- Mn₂₃B₆ [Fm3̄m, cubic], external pressure of 1.5 GPa: DFT (PBEsol) (remark: doubtful) volume 9.5 Å³ per atom
- Sc5GeSeS4 [C2/m], +3.6% biaxial strain in the (010) plane: MACE-MPA-0 (machine-learned potential) energy relative to the unstrained cell 23.66 meV/atom, mean in-plane stress, positive in tension 4.734 GPa
- Hf₄SnC₂As [P6̄m2, hexagonal]: DFT (LDA) formation energy -0.98 eV per atom
- W2MoGa2 [P4/mbm]: DFT (r2SCAN) density 13.22 g/cm³, mean distance to the nearest neighbour 2.527 Å, lattice constant a 6.691 Å, lattice constant c 3.383 Å, mean distance from the W site to its 6 nearest neighbours 2.605 Å
- BaCaV₂O₇ [C2, monoclinic]: DFT (PBEsol) shear modulus (Hill average) 21.57 GPa, Young's modulus (Hill average) 58.20 GPa, Poisson's ratio (Hill average) 0.349, longitudinal speed of sound in a polycrystal 5.020 km/s, transverse speed of sound in a polycrystal 2.418 km/s
- germanium carbide [R3m, rhombohedral]: GFN1-xTB (tight binding) hole mass (harmonic mean over directions) 0.502 m_e
- Hf3Mn2Ag [P4/mmm], at 15 GPa: HSEsol density of states within about 0.2 eV of the Fermi level 0.354 states/eV per atom
- Pd₆TlSb [P4/mmm, tetragonal]: PET-OMAD-S (machine-learned potential) (remark: without LO-TO splitting) highest zone-center phonon frequency 197 cm⁻¹
- C₃H₉ClSn [P2₁/m, monoclinic], external pressure of 1 GPa: HSE06+BSE binding energy of the lowest direct exciton 1.444 eV, energy of the lowest bright exciton 4.758 eV, refractive index at 589 nm with excitons 1.812
- bismuth dioxide [C2/c, monoclinic], ε_biax = -1.5% in the (100) plane: hybrid DFT (HSE06) calculated smallest direct gap 2.671 eV, energy relative to the unstrained cell 3.720 meV/atom, mean in-plane stress, positive in tension -2.463 GPa [expt.: unstrained BiO2 (C2/c): band gap 2.0 eV (powder)]
- In₅Te₆ [C2/m, monoclinic], ε_biax = -4.5% in the (010) plane: PET-OMAD-S (machine-learned potential) energy relative to the unstrained cell 26.16 meV/atom, mean in-plane stress, positive in tension -3.279 GPa
- TiFe₄Al₈ [I4/mmm, tetragonal], external pressure of 5 GPa: DFT (PBEsol) net magnetic moment 0.35 μB per atom
- VReFe₄ [F4̄3m, cubic]: LDA (VWN) density of states within about 0.2 eV of the Fermi level 1.327 states/eV per atom, spin polarisation near the Fermi level 28.33 %, largest spin moment on one atom 0.878 μB
- Fe7Al2 [P-3m1]: BEEF-vdW net magnetic moment 1.61 μB per atom
- Ba₄Zn₂Al [R3̄m, rhombohedral]: DFT (PBEsol) density of states within about 0.2 eV of the Fermi level 0.924 states/eV per atom, shear modulus (Hill average) 11.22 GPa, Young's modulus (Hill average) 27.68 GPa, elastic constant C11 33.25 GPa, elastic constant C12 14.61 GPa, elastic constant C13 6.71 GPa
- B5P2Bi2Sb [R3m], -1.2% biaxial strain in the (11-20) plane: PET-OMat-S (machine-learned potential) energy relative to the unstrained cell 3.736 meV/atom, mean in-plane stress, positive in tension -3.038 GPa
- Ba₂MnP₂O₈ [C2/m, monoclinic], ε_biax = -1.6% in the (001) plane: HISS net magnetic moment 0.38 μB per atom
- W₂AlInSe₈ [Cm, monoclinic]: DFT (PBEsol) reflectance at 589 nm 39.51 %, extinction coefficient at 589 nm 1.929, refractive index at 193 nm 1.743, extinction coefficient at 193 nm 2.189
- Ca3NdPd4 [P4/mmm]: hybrid DFT (HSE06) density of states within about 0.2 eV of the Fermi level 0.640 states/eV per atom, spin polarisation near the Fermi level -49.10 %, largest spin moment on one atom 0.826 μB
- Rh₇Ag [Fm3̄m, cubic]: DFT (LDA) volume 13.6 Å³ per atom
- Ca2HfTiO6 [I4/m], +2.4% uniaxial strain along [100], other dimensions held: SevenNet-0 (machine-learned potential) energy relative to the unstrained cell 5.265 meV/atom, uniaxial stress, positive in tension 5.646 GPa
- anti-K2NiF4-type K₄OBr₂, +2% uniaxial strain parallel to [110]: vdW-DF-cx mean electron effective mass 0.40 electron masses
- Cs₂TlRhF₆ [Fm3̄m, cubic]: DFT (PBEsol) calculated smallest direct gap 1.799 eV
- Ti₂Co₃Rh₃ [R3̄m, rhombohedral]: PET-OMat-S (machine-learned potential) bulk modulus 199 GPa